Simulation summary

* tetragonal AgCd3CoRu3 in P4mm, #99: r2SCAN meta-GGA density of states N(E) averaged over approximately EF ± 0.2 eV 0.660 states/eV per atom, spin polarization near EF 19.18 %, maximum local spin moment 2.082 μ_B
* monoclinic Al2C5Ta3 in C2/m, #12: DFT (PBE) density of states N(E) averaged over approximately EF ± 0.2 eV 0.184 states/eV per atom
* hexagonal MoN2Ti in P63/mmc, #194, ε_biax = +2% in the (0001) plane, all other strains zero: DFT-LDA density of states N(E) averaged over approximately EF ± 0.2 eV 0.450 states/eV per atom, strain energy per atom 18.03 meV per atom, mean in-plane normal stress in the tension-positive convention 14.78 GPa
* hexagonal Mo2N3Ta in P-6m2, #187: DFT (PBE) density of states N(E) averaged over approximately EF ± 0.2 eV 0.444 states/eV per atom
* Li2Sb2O3Te3 in R3: DFT (PBEsol) density of states N(E) averaged over approximately EF ± 0.2 eV 0.100 states/eV per atom
* ThPd2H2 in P6/mmm: optB86b-vdW density of states N(E) averaged over approximately EF ± 0.2 eV 0.428 states/eV per atom
* monoclinic AgGaNiPd in Cm, #8: DFT (PBE) density of states N(E) averaged over approximately EF ± 0.2 eV 0.506 states/eV per atom, average Fermi velocity 5.166 10⁵ m/s
* CsKCr4As4 in C2/m, at 2 GPa: DFT-LDA density of states N(E) averaged over approximately EF ± 0.2 eV 0.321 states/eV per atom
* orthorhombic Ag2Al2Cu in Immm, #71, ε_biax = +1% in the (001) plane, all other strains zero: r2SCAN meta-GGA density of states N(E) averaged over approximately EF ± 0.2 eV 0.289 states/eV per atom
* tetragonal CdPbS2 in P4/mmm, #123, pressurized to 4 GPa: PBEsol+D3(BJ) density of states N(E) averaged over approximately EF ± 0.2 eV 0.146 states/eV per atom
* Hf2Au in I4/mmm: DFT-LDA density of states N(E) averaged over approximately EF ± 0.2 eV 0.379 states/eV per atom, average Fermi velocity 4.790 10⁵ m/s
* hexagonal PW in P63mc, #186: DFT (PBEsol) density of states N(E) averaged over approximately EF ± 0.2 eV 0.661 states/eV per atom, average Fermi velocity 4.401 10⁵ m/s
* L10 CoPt: LDA (VWN) density of states N(E) averaged over approximately EF ± 0.2 eV 1.148 states/eV per atom, spin polarization near EF -59.17 %, maximum local spin moment 1.799 μ_B; vs lab value: ordered moment = 1.7 μB (for Co, on a powder)
* monoclinic Ge4Ni2PtRu in Pm, #6, (010) plane strained biaxially by +1.5%: LAK density of states N(E) averaged over approximately EF ± 0.2 eV 0.274 states/eV per atom, mean in-plane normal stress in the tension-positive convention 3.223 GPa
* hexagonal CSi in P63/mmc, #194: PBEsol+D3(BJ) density of states N(E) averaged over approximately EF ± 0.2 eV 0.111 states/eV per atom
* trigonal Cd2Se2SnTe in P3m1, #156: rev-vdW-DF2 density of states N(E) averaged over approximately EF ± 0.2 eV 0.141 states/eV per atom
* rhombohedral CuGaS2 in R-3m, #166, (0001) plane strained biaxially by -3%: r2SCAN meta-GGA density of states N(E) averaged over approximately EF ± 0.2 eV 0.299 states/eV per atom, average Fermi velocity 3.798 10⁵ m/s, strain energy per atom 19.09 meV per atom, mean in-plane normal stress in the tension-positive convention -6.638 GPa
* cubic AlCo in Pm-3m, #221, constrained to the HfCo lattice: r2SCAN meta-GGA density of states N(E) averaged over approximately EF ± 0.2 eV 1.005 states/eV per atom, average Fermi velocity 3.429 10⁵ m/s, spin polarization near EF -67.13 %, maximum local spin moment 1.363 μ_B
* monoclinic Fe3Ni2 in C2/m, #12: DFT (PBE) density of states N(E) averaged over approximately EF ± 0.2 eV 0.974 states/eV per atom, spin polarization near EF -61.87 %, maximum local spin moment 2.512 μ_B; vs lab value: Fe0.6Ni0.4 (alloy, Fm-3m): ordered moment = 2.44 μB (polycrystal, for Fe, 298 K, disordered, neutron scattering)
* orthorhombic GeMoSi3Ta in Amm2, #38, (001) plane strained biaxially by -0.75%: DFT (PBEsol) density of states N(E) averaged over approximately EF ± 0.2 eV 0.268 states/eV per atom, strain energy per atom 2.235 meV per atom, mean in-plane normal stress in the tension-positive convention -3.295 GPa
* rhombohedral C5Hf2Zr3 in R-3m, #166, -1% uniaxial deformation along [1-100]: DFT (PBEsol) density of states N(E) averaged over approximately EF ± 0.2 eV 0.149 states/eV per atom, strain energy per atom 1.710 meV per atom, uniaxial stress (tension positive) -4.264 GPa
* hexagonal SnTi3: DFT (PBEsol) density of states N(E) averaged over approximately EF ± 0.2 eV 1.029 states/eV per atom
* hexagonal S2Te2WZr in P-6m2, #187, constrained to the WReS2Te2 lattice: r2SCAN+D3(BJ) density of states N(E) averaged over approximately EF ± 0.2 eV 0.602 states/eV per atom
* orthorhombic AlMn2SbY2 in Amm2, #38: RPBE density of states N(E) averaged over approximately EF ± 0.2 eV 1.156 states/eV per atom, spin polarization near EF -28.21 %, maximum local spin moment 3.232 μ_B
* rhombohedral MoN2Zr in R-3m, #166: DFT (PBE) density of states N(E) averaged over approximately EF ± 0.2 eV 0.546 states/eV per atom, average Fermi velocity 4.753 10⁵ m/s
* monoclinic Cd3Ni3Te4 in Pm, #6: DFT-LDA density of states N(E) averaged over approximately EF ± 0.2 eV 0.492 states/eV per atom
* fct FePt, (001) plane strained biaxially by +1.5%: SCAN density of states N(E) averaged over approximately EF ± 0.2 eV 0.623 states/eV per atom, average Fermi velocity 5.234 10⁵ m/s, spin polarization near EF -58.03 %, maximum local spin moment 3.259 μ_B, strain energy per atom 5.633 meV per atom, mean in-plane normal stress in the tension-positive convention 4.648 GPa; vs lab value: FePt (P4/mmm): ordered moment = 2.8 μB (for Fe, by neutron diffraction, on a bulk sample)
* orthorhombic HfTa in Cmmm, #65, applied [001]–[010] shear of +1.5%: LAK density of states N(E) averaged over approximately EF ± 0.2 eV 1.547 states/eV per atom, average Fermi velocity 4.030 10⁵ m/s
* tetragonal Al2C2Hf3Sr3 in P-4m2, #115, constrained to the Ba3Hf3Al2C2 lattice: r2SCAN meta-GGA density of states N(E) averaged over approximately EF ± 0.2 eV 0.393 states/eV per atom
* trigonal C3GeSn4 in P3m1, #156: LAK density of states N(E) averaged over approximately EF ± 0.2 eV 0.209 states/eV per atom
* monoclinic LaO6SbTi2 in Cm, #8, pressurized to 8 GPa: DFT (PBE) density of states N(E) averaged over approximately EF ± 0.2 eV 0.138 states/eV per atom
* rhombohedral CaHfLa2Zn4 in R-3m, #166, -1% uniaxial deformation along [0001]: SCAN density of states N(E) averaged over approximately EF ± 0.2 eV 0.914 states/eV per atom